Calculated properties

crystal	symmetry	case	experiment	theory	remark	result
Fe3Al2Ge	P6_3/mmc, No. 194	-	-	r²SCAN+DMFT at 600 K with a fixed double counting, paramagnetic, from the conductivity under 0.5 eV	-	plasma energy of the conductivity under 0.5 eV by DMFT 3.71 eV
ScSn3	Pm-3m, No. 221	-	-	DFT-r2SCAN	-	shear modulus 13 GPa; Young's modulus 36 GPa
HgTl2O	R3m, No. 160	-	-	DFT-r2SCAN	-	net moment 0.00 μB per atom
Ba2MnS3	Pnma, No. 62	-	-	r²SCAN+rVV10	-	bulk modulus 48 GPa
LiZrGe	P4/nmm, No. 129	-	-	r²SCAN+D4	-	net moment 0.00 μB per atom
O-Ti2NbAl	-	-	-	linear response in r²SCAN	-	electron-phonon coupling λ 0.47
TiGeO4	Cmmm	-	-	r²SCAN with independent particles and HSE06's gap, at 589 nm	-	birefringence at 589 nm, if that lies below the direct gap 0.175; refractive index at 589 nm, if that lies below the direct gap 2.26
strontium dioxide	I4/mmm, No. 139	-	highest zone-centre phonon = 865 cm⁻¹ (powder, Raman)	r²SCANh	without LO-TO splitting	top optical phonon 958 cm⁻¹
Y5Pt2O12	C2/m, No. 12	(1 0 -1) surface plane	-	DFT-r2SCAN	-	work function 4.05 eV
InTa3O9	P2_1/m, No. 11	(1 0 2) surface plane	-	DFT-r2SCAN	-	surface energy 0.96 J/m²
AgMn3Cl8	C2/m, No. 12	-	-	HSE06 with spin-orbit coupling where it matters	without spin-orbit coupling	mean electron mass 1.94 electron masses
Pb2Ti3O8	C2/m, No. 12	gap: HSE06, wavelength: 589, thickness: 500	-	HSE06 (with r²SCAN's spin-orbit coupling added)	-	calculated band gap with spin-orbit coupling 2.86 eV; calculated excess of the least direct gap over the band gap with spin-orbit coupling 0.22 eV
moncheite (platinum ditelluride)	-	-	-	the Boltzmann equation for a metal (on r²SCAN's electron-phonon coupling, with PBEsol's spin-orbit correction)	-	mean free path of electrons at 300 K in r2SCAN, with any correction for spin-orbit coupling 7.2 nm; phonon-limited resistivity at 300 K in r2SCAN, with any correction for spin-orbit coupling 38.03 μΩ cm; resistivity at 300 K of a square wire 8 nm wide in r2SCAN, with any correction for spin-orbit coupling 64.5 μΩ cm; Drude lifetime of the electrons at 300 K 11.2 fs; ratio of the highest to the lowest resistivity by direction in r2SCAN, with any correction for spin-orbit coupling 1.01; phonon-limited resistivity at 300 K along the best direction in r2SCAN, with any correction for spin-orbit coupling 37.67 μΩ cm
Bi2TiO5	Cmc2_1, No. 36	-	-	DFT-r2SCAN	-	energy of formation -2.08 eV per atom
RbNa2TaO4	I-42m, No. 121	-	-	DFT-r2SCAN	-	shear modulus 20 GPa; Young's modulus 52 GPa
Ba2WO5	Pnma, No. 62	-	band gap = 3.9 eV (powder, UV-vis diffuse reflectance)	DFT-HSE06	-	calculated least direct gap 4.42 eV; density 7.28 g/cm³; energy above competing phases -21 meV/atom
Rb2GeS3	C2/m	temperature: 600, bands: hse06, carriers: holes, doping: 19	-	strained cells' levels (r²SCAN, without spin-orbit coupling)	-	holes' deformation potential 1.2 eV
Mn2VO5	C2/c	-	-	r²SCAN+U	without scattering by spins	lattice thermal conductivity along a at 300 K by the Boltzmann equation in r2SCAN+U 4.75 W/(m K); lattice thermal conductivity along b at 300 K by the Boltzmann equation in r2SCAN+U 3.34 W/(m K); lattice thermal conductivity along c at 300 K by the Boltzmann equation in r2SCAN+U 3.33 W/(m K); lattice thermal conductivity in its best direction at 300 K by the Boltzmann equation in r2SCAN+U 4.76 W/(m K); mean lattice thermal conductivity with one isotope of each element at 300 K by the Boltzmann equation in r2SCAN+U 3.57 W/(m K)
SrMnCl4	I4_1/a, No. 88	-	-	r²SCAN+U+rVV10	-	net moment 0.00 μB per atom
argutite (germanium oxide)	-	-	refractive index = 2.016 (crystalline, 6-coordinated Ge, at 589 nm, mean over crystal directions if anisotropic); GeO2 (hexagonal, P3121): size of the birefringence = 0.04	r²SCANh, of the electrons alone, at long wavelengths	-	birefringence 0.082; refractive index 1.956
Cu2ZnMn3O8	P4_332, No. 212	-	-	r²SCAN+U	-	bulk modulus 168 GPa
Y3Al5O12 garnet	-	-	-	DFT-r2SCAN	-	lattice thermal conductivity in its best direction at 300 K by the Boltzmann equation in r2SCAN 9.63 W/(m K); rise in the lattice thermal conductivity in r2SCAN at 300 K with one isotope of each element 0.62 %
Fe7PtN2	P4/mmm	(112) surface	-	DFT-r2SCAN	-	work function 5.23 eV
CuRuO4	Pnc2, No. 30	-	-	DFT-HSE06	-	largest atomic moment 1.39 μB; magnetisation 0.00 T; lead of parallel spins over the best other order -151 meV per magnetic atom